TiAu2 (I4/mmm, #139) / DFT (LDA) / volume per atom: 16.1 Å³/atom; vs measured: volume 16.74 Å³/atom (diffraction)
Mg2CdZn3Te6 (P3m1, #156) / PET-OMat-S (machine-learned potential) / E_form: -0.59 eV per atom
Ga5P4As (I-4m2) / DFT-r2SCAN (remark: doubtful) / electron effective mass: 0.32 m0
Cu2ZnSiSe2Te2 (Fmm2, #42), +1% uniaxial strain along [001] / DFT-PBEsol (remark: doubtful: the gap is so narrow that the bands may be crossed or inverted) / theoretical bandgap: 0.03 eV
PbZn5S4Te2 (Cm) / PET-MAD-S 1.6 (machine-learned potential) (remark: without LO-TO splitting) / highest Γ-point phonon frequency: 324 1/cm
SrN6 (Fddd, #70) / DFT-HSE06 / theoretical direct band gap: 5.035 eV
ordered Cd0.5Hg0.5Se (P4/mmm, #123) / DFT-PBEsol (remark: doubtful) / E_mix (ref. CdSe and HgSe, both Fm-3m): 2.594 meV per atom
RuCu7 (Fm-3m, #225) / DFT-PBEsol / room-temperature resistivity: 15.7 μΩ-cm
ordered Cs0.5Rb0.5InBr3 (Cm, #8) / PET-OMAD-S+D3(BJ) (machine-learned potential) / E_form: -1.40 eV per atom
ZrTe (P-6m2, #187) / PET-MAD-S 1.6 (machine-learned potential) / E_form: -1.06 eV per atom
Ga3AlP3Sb (Amm2) / GFN1-xTB (tight binding) / min. optical phonon freq. at Γ (imag. as negative): 35.88 1/cm
Ti3Sn (Pm-3n, #223) / DFT (LDA) / E_form: -0.37 eV per atom
Nb2CN (Amm2, #38) / SOGGA / theoretical bandgap: 0.00 eV
CoCu5 (C2/m, #12) / optB88-vdW / electronic DOS in a window of about ±0.4 eV centered on the Fermi energy: 0.719 states/eV per atom / electron spin polarization in an energy window around E_F: -51.77 % / highest spin moment of any atom: 1.337 μ_B
Mg3VO4 (P2/c, #13), -1.2% biaxial strain in the (100) plane / DFT-HSE06 / theoretical bandgap: 3.46 eV
Rh3Al5 (P4mm), on the lattice of Ag3Al5 / HISS / electronic DOS in a window of about ±0.2 eV centered on the Fermi energy: 0.385 states/eV per atom
Ge3Ga3Sb3SeS2 (P31m) / r2SCAN+D3(BJ)-ATM (remark: doubtful) / static k value: 11.8
ordered Ga0.5Sc0.5N (C2/m, #12) / DFT-r2SCAN / volume per atom: 10.5 Å³/atom
Sc2GaAlN4 (P4/mmm), -2.4% biaxial strain in the (001) plane / DFT-PBEsol / volume per atom: 9.9 Å³/atom
Ru2Cu (R32), on the lattice of Ru2Pt / DFT-PBEsol (remark: doubtful) / room-temperature resistivity: 141.5 μΩ-cm
WNbRuCu (P2/m, #10) / DFT-r2SCAN / E_form: 0.08 eV per atom
RbIrTe2 (P63/mmc), on the lattice of CsIrTe2 / DFT-PBEsol (remark: doubtful) / static k value: 16.0
WCu2 (I4/mmm, #139) / DFT-r2SCAN / density ρ: 13.27 g/cc / mean nearest-neighbour (NN) spacing: 2.563 angstrom / a-axis length: 2.669 angstrom / lattice parameter c: 10.93 angstrom / average W-site bond length (12 nearest neighbors): 2.677 angstrom
Sr2ZnO3 (Immm), on the lattice of Ca2ZnO3 / evGW0@r2SCAN / theoretical direct band gap: 5.359 eV
TiMoS3Te (P3m1, #156) / DFT-PBEsol / magnetic moment: 0.00 μ_B/atom
Zr2VW (R-3m, #166) / DFT-r2SCAN / C33: 190.6 GPa / C44: 41.96 GPa / highest phonon frequency at q = 0 for the cell used in the calculation: 205.3 1/cm / highest spin moment of any atom: 2.493 μ_B / VRH Poisson's ratio: 0.365 / longitudinal acoustic velocity (polycrystalline average): 4.585 km/s
SnSi4C3Ge2 (Cm, #8) / DFT-r2SCAN (remark: without LO-TO splitting) / highest Γ-point phonon frequency: 798 1/cm
NbIO4F2 (P1, #1) / r2SCAN+D3(BJ) (remark: doubtful: the cell and its end members may not have kept one structure) / E_mix (ref. IO2F and NbO2F, both Cc): -4.703 meV per atom
K2CaIBr3 (Cm, #8) / SevenNet-l3i5+D3(BJ) (machine-learned potential) / volume per atom: 34.1 Å³/atom
ordered In1.5Ga0.5NAs (Cm, #8), +0.5% biaxial strain in the (010) plane / GAM / volume per atom: 21.6 Å³/atom
Hf3Rh (Fm-3m, #225) / MS2 / theoretical bandgap: 0.00 eV
Ti3Pb (P6_3/mmc, #194) / DFT-r2SCAN / min. optical phonon freq. at Γ (imag. as negative): 66.37 1/cm